Simulation summary

PBE+D4 run on LaLuAl2O6 [I-42m] finished: electron effective mass m* = 0.66 mₑ
HSE06 run on ordered Hf0.25Zr0.5Ti0.25O2 [Cmm2] finished: calculated direct band gap = 4.264 eV
LAK run on ordered Ta0.75Nb0.25Ni2 [P3m1], strained +4.5% in shear between [0001] and [1-100] finished: average DOS within approximately ±0.4 eV of the Fermi level = 1.204 states/eV per atom
LDA run on cesium triiodogermanate [P4/mbm] (remark: doubtful: differences from other cells or methods may come from unequal k-meshes, smearings or other settings) finished: calculated bandgap energy = 0.53 eV; vs experiment: CsGeI3 (phase not stated): band gap = 1.6 eV (approximate value)
MACE-MPA-0 (machine-learned potential) run on 4H-carborundum, +2% [11-20] uniaxial strain finished: minimum optical phonon frequency ω_min at the Γ point (imaginary modes negative) = 185.8 1/cm
PBEsol run on ZrPbPBr, nanosheet, in-plane ε_xx = ε_yy = +0.8% finished: average DOS within approximately ±0.2 eV of the Fermi level = 0.405 states/eV per atom, strain energy per atom = 0.719 meV atom⁻¹, average in-plane stress σ_2D (+ tensile, − compressive) = 0.679 N/m
PBEsol run on ScBN2 [Pna2_1], under 5 GPa finished: average volume per atom = 8.8 Å^3/atom
PBEsol run on BaSrHf2O6 [P4/mmm], -2.4% uniaxial strain along [001] (remark: doubtful) finished: hole eff. mass (directional harmonic avg.) = 1.176 mₑ
PBE run on β-quartz silicon(IV) oxide, +1% uniaxial deformation along [0001], cell otherwise fixed finished: strain energy per atom = 0.665 meV atom⁻¹, uniaxial stress (+ tensile, − compressive) = 1.920 GPa
SCAN run on ordered Mg0.25Zn0.75O [Pmm2], -1.5% equibiaxial strain in (001) (remark: doubtful) finished: hole eff. mass (directional harmonic avg.) = 0.707 mₑ
PBE run on ordered Si0.5Ge0.5 [P2/c] finished: average DOS within approximately ±0.2 eV of the Fermi level = 0.383 states/eV per atom
CHGNet 0.3.0 (machine-learned potential) run on CoNbO4 [Cmmm], under 10 GPa finished: average volume per atom = 10.2 Å^3/atom; vs experiment: CoNbO4 (C2/m) at ambient pressure: volume = 11.76 Å³/atom (diffraction)
PBE+D3(BJ) run on elemental selenium [Pbam] (remark: doubtful) finished: average electron speed at the Fermi level = 11.28 10⁵ m/s
vdW-DF-C09 run on Sn5C3 [P-43m] finished: minimum optical phonon frequency ω_min at the Γ point (imaginary modes negative) = 69.04 1/cm
PBE run on Al6P2As3Sb [Cm], -0.8% [001] uniaxial strain finished: longest P bond length in the first coordination shell = 2.427 Å, ⟨ε_⊥⟩ = 0.155 %
PBEsol run on NbTiN2 [R3m], on the lattice of HfTiN2 finished: average DOS within approximately ±0.2 eV of the Fermi level = 0.589 states/eV per atom, average electron speed at the Fermi level = 3.866 10⁵ m/s, intraband plasma frequency ω_p (isotropic average) = 4.680 eV, ħω_p,ab = 4.734 eV, direction-averaged resistivity scaling figure of merit (ρ_0λ) = 9.882 10⁻¹⁶ Ω m², basal-plane ρλ = 9.378 10⁻¹⁶ Ω m²; vs experiment: Ti0.5Nb0.5N (alloy, Fm-3m): plasma energy = 8.67 eV (film, ellipsometry)
r2SCAN run on La2YScO6 [P3m1] finished: electron effective mass m* = 1.31 mₑ
PET-MAD-S 1.6 (machine-learned potential) run on W2MoS9 [P-3m1] (remark: without LO-TO splitting) finished: ω_max(Γ) = 484 1/cm
PBEsol run on CuSe [P63mc] finished: ρ = 6.021 g/cm^3, mean nearest-neighbour distance = 2.333 Å, lattice parameter along the a axis = 3.718 Å, c = 6.566 Å, d_min(Cu–any atom) = 2.333 Å; vs experiment: CuSe (klockmannite, P63/mmc): density = 6.121 g/cm³
PBE run on CdMnAsCl [R3m], -2% equibiaxial strain in (10-10) (remark: not the ground state) finished: average electron speed at the Fermi level = 2.754 10⁵ m/s, largest atomic spin magnetic moment = 4.149 Bohr magnetons, strain energy per atom = 2.618 meV atom⁻¹, avg. in-plane stress (+ = tension) = -0.680 GPa
r2SCAN run on antiperovskite Ca3PbO, +2% uniaxial deformation along [110], cell otherwise fixed finished: mean nearest-neighbour distance = 2.633 Å, d_min(O–first shell) = 2.423 Å, longest O bond length in the first coordination shell = 2.447 Å
r²SCAN+rVV10 run on ordered WS1.5Te0.5 [P3m1] finished: E_f = -0.69 eV/atom
PBE+U run on sodium hexafluorocobaltate [P2_1/c] finished: lattice parameter along the a axis = 5.560 Å, b lattice parameter = 5.812 Å, c = 9.636 Å, conventional unit-cell parameter β = 124.3 °
r2SCAN run on PtNi2Cu [P-6m2] finished: magnetic moment per atom = 0.46 μB/atom
PBE run on gamma-molybdenum monocarbide [P-6m2] finished: average volume per atom = 10.4 Å^3/atom
PBEsol run on YAgO2 [P6_3/mmc] finished: calculated direct band gap = 2.666 eV
rigid-ion Morse (force field) run on Zn2SnGeO6 [R3], +2.25% biaxial strain in the (0001) plane, other dimensions held finished: strain energy per atom = 14.33 meV atom⁻¹, avg. in-plane stress (+ = tension) = 9.236 GPa
PBE run on ordered CuIn0.5Ga0.5O2 [P-3m1], +1.6% equibiaxial strain in (10-10) finished: strain energy per atom = 5.405 meV atom⁻¹, avg. in-plane stress (+ = tension) = 4.168 GPa
PET-MAD-S 1.6 (machine-learned potential) run on Ga5ScN6 [Cm] (remark: without LO-TO splitting) finished: ω_max(Γ) = 736 1/cm
LDA run on VMn7C2 [P4/mmm] (remark: doubtful) finished: lattice parameter along the a axis = 5.182 Å, c = 3.772 Å, ρ = 7.533 g/cm^3, mean nearest-neighbour distance = 1.989 Å
PET-OMat-S+D3(BJ) (machine-learned potential) run on In2SeS [Cm] finished: E_f = -0.54 eV/atom
PBE+U run on RbMnSbO4 [Pnma] finished: lattice parameter along the a axis = 9.152 Å, b lattice parameter = 6.353 Å, c = 9.970 Å